## Cu$_{3}$YBa$_{2}$O$_{7}$ in Pmmm
PBEsol results
volume: 12.9 Å³/atom
experiment: volume = 13.24 Å³/atom (diffraction)

## ErFe8Al4 in I4/mmm
r²SCAN results
volume: 13.9 Å³/atom